GLLB-SC predicts that a 2D sheet of Sn₂S₃Se in Pm, monoclinic (2 ML) has a calculated direct gap E_g,dir of 1.821 eV.

PBE0@PBE predicts that the (110) surface of MgO in Fm-3m (8.9 Å film) has a calculated direct gap E_g,dir of 4.393 eV. In experiments on bulk MgO (Fm-3m), the band gap is 7.8 eV (direct).

PBE+D3 predicts that a sheet of Bi2Te3 in R-3m (2 layers) has a calculated direct gap E_g,dir of 0.544 eV. Experiment gives bulk Bi2Te3 (R-3m) a smallest direct gap of 0.18 eV.

PBEsol gives a (101̄1)-oriented surface of hexagonal La₂O₂S in P3̄m1, trigonal (film thickness 9.3 Å) a calculated direct gap E_g,dir of 2.974 eV.

HSE06@PBE gives a (112̄0)-oriented surface of GeSnSSe in R3m, rhombohedral (film thickness 6.0 Å) a calculated direct gap E_g,dir of 1.750 eV.

PBE0@PBE gives a (010)-oriented surface of orthorhombic LiInSe₂ (film thickness 8.6 Å) a calculated direct gap E_g,dir of 3.425 eV. In the lab, bulk LiInSe2 (Pna21) shows a band gap of 2.85 eV.

PBE gives the (11-20) surface of InGaAsBi in R3m (6.6 Å film) a calculated direct gap E_g,dir of 0.375 eV.

PBE0@PBE predicts that a 2D sheet of 1T-SnSe₂ (2 ML) has a calculated direct gap E_g,dir of 2.244 eV. When bulk SnSe2 (P-3m1) is measured, the smallest direct gap is 1.62 eV (optical measurement).

r2SCAN gives GaSb a calculated direct gap E_g,dir of 0.471 eV. In experiments on it, the band gap is 0.7 eV (ZnS type, 298 K).

LDA gives a (101̄1)-oriented surface of TiO₂ in P3₁21, trigonal (film thickness 7.8 Å) a calculated direct gap E_g,dir of 3.316 eV. In experiments on bulk TiO2 (anatase, I41/amd), the smallest direct gap is 3.98 eV (experiment quoted from earlier work).

HSE06@PBE gives MgCd₂S₃ in Pmn2₁, orthorhombic a calculated direct gap E_g,dir of 2.458 eV.

HSE06@PBE predicts that a (100)-oriented surface of CdHgS₂ in Pmn2₁, orthorhombic (film thickness 4.2 Å) has a calculated direct gap E_g,dir of 2.768 eV.